Computed values

Compound  Space group  System  observed  Functional  Remark  Result
Ni2PAs  P-6m2  +1% (0001) biaxial strain  -  LDA  -  lowest optical phonon at the zone centre (negative if imaginary) 104.5 cm⁻¹
lithium zinc thiophosphate  I-4  -3% (001) biaxial strain  -  PBEsol  without LO-TO splitting  top optical phonon 542 cm⁻¹
strontium zirconium lead oxide (Sr2ZrPbO6)  P4/mmm  lattice fixed to that of Ba2ZrPbO6  -  MACE-MPA-0 (machine-learned potential)  -  elastic constant C44 54.07 GPa; Poisson's ratio (Hill average) 0.256; longitudinal speed of sound in a polycrystal 5.624 km/s; transverse speed of sound in a polycrystal 3.222 km/s; elastic Debye temperature 423.7 K
CaF2-type chromium dioxide  -  -  -  MACE-MPA-0 (machine-learned potential)  -  energy relative to the rutile structure 279.4 meV/atom
HfTiSi2O8  I-4m2  -  -  MS2  -  energy of formation -3.1 eV per atom
nickel tungstate  P2/c  -  volume = 10.65 Å³/atom (diffraction)  CHGNet 0.3.0 (machine-learned potential)  -  volume 11 Å³ per atom
CaLuAl4Ge4  P2/m  -  -  r2SCAN  -  density of states within about 0.2 eV of the Fermi level 0.188 states/eV per atom
VNb2N3  P-6m2  -  -  PBEsol  -  density of states within about 0.2 eV of the Fermi level 0.152 states/eV per atom
zirconium hafnium silicide (ZrHfSi2)  Pmmm  lattice fixed to that of ZrTiSi2  -  LAK  -  mean Fermi velocity 6.182 10⁵ m/s
Ta2SiC  P4/mmm  -  -  PBE  without LO-TO splitting  top optical phonon 482 cm⁻¹
BaCdFeH6  F-43m  -  -  LDA  -  energy of formation -0.3 eV per atom
scandium indium nitride (Sc2InN3)  Immm  -2.4% [100] uniaxial strain  -  LDA  -  mean electron mass 0.38 electron masses
Li5Cl4Br  R-3m  -  -  PBEsol  -  hole mass (harmonic mean over directions) 0.819 m_e
cobalt nickel silicide (Co3Ni2Si10)  C2/m  -2% [001] uniaxial strain  -  PBEsol  -  lattice constant a 6.540 Å; lattice constant b 3.791 Å; lattice constant c 15.23 Å; density 5.101 g/cm³; mean distance to the nearest neighbour 2.270 Å; shortest distance from Si to its first shell of neighbours 2.235 Å
tetragonal zirconium trialuminide  -  -  volume = 17.28 Å³/atom (diffraction)  PET-OMat-S (machine-learned potential)  -  volume 17 Å³ per atom
dicalcium ruthenate  Cmce  -  -  SCAN  doubtful: it includes the strain energy of another functional's geometry  energy of formation -2.4 eV per atom
rutile-type vanadium(II) fluoride  -  -  -  LDA  doubtful; without LO-TO splitting  top optical phonon 494 cm⁻¹
Cd3STe2  P3m1  -  -  PET-OMat-S (machine-learned potential)  -  volume 33 Å³ per atom
iridium  Fd-3m  -  Ir (Fm-3m): volume = 14.15 Å³/atom (diffraction)  PET-OMAD-S (machine-learned potential)  -  volume 15 Å³ per atom
gallium aluminum sulfide (GaAl3S4)  I-42m  2.5 GPa  -  PBEsol  -  volume 18 Å³ per atom
3C-silicon carbide  -  +2.4% [001]/[110] shear strain  unstrained SiC (zincblende, F-43m): electron mass = 0.31 m_e  r2SCAN  doubtful  mean electron mass 0.29 electron masses
Cd3S2Se  Cm  -  -  vdW-DF2  -  energy of formation -0.8 eV per atom
molybdenum rhenium telluride (MoReTe4)  P-6m2  8 GPa  -  optB88-vdW  -  calculated band gap 0.0 eV
rubidium palladium silver fluoride (Rb2PdAgF6)  I4/mmm  -3% [001] uniaxial strain  -  r2SCAN  -  volume 16 Å³ per atom